In experiments on WSe2 (P63/mmc), the volume is 20.15 Å³/atom (diffraction). LDA gives 2H-tungsten(IV) selenide (space group P6$_{3}$/mmc, no. 194) a mean atomic volume of 19.6 A^3/atom.

PBEsol gives LiVP$_{3}$O$_{10}$H (space group C2, no. 5) a mean atomic volume of 14.7 A^3/atom.

SCAN gives RbBiSe2 (space group R-3m) a mean atomic volume of 32.1 A^3/atom.

PBEsol predicts that Sr$_{2}$PbZrO$_{6}$ (space group Fm$\bar{3}$m, no. 225) (at p = 7.5 GPa) has a mean atomic volume of 13.9 A^3/atom.

Experimentally, AgGa (Pm-3m) has a volume of 15.94 Å³/atom (diffraction). PET-OMAD-S (machine-learned potential) gives AgGa (space group Pm$\bar{3}$m, no. 221) a mean atomic volume of 16.8 A^3/atom.

Measurements on ZnS (R3m) find a volume of 19.85 Å³/atom (15-layer polytype, diffraction). PBE+D3 predicts that 15R-ZnS (space group R3m) has a mean atomic volume of 19.9 A^3/atom.

r2SCAN predicts that AuBiO$_{2}$ (space group P4mm, no. 99) has a mean atomic volume of 15.7 A^3/atom.

PBEsol gives CoAg$_{2}$NiAl$_{4}$ (space group I4mm, no. 107) a mean atomic volume of 13.6 A^3/atom.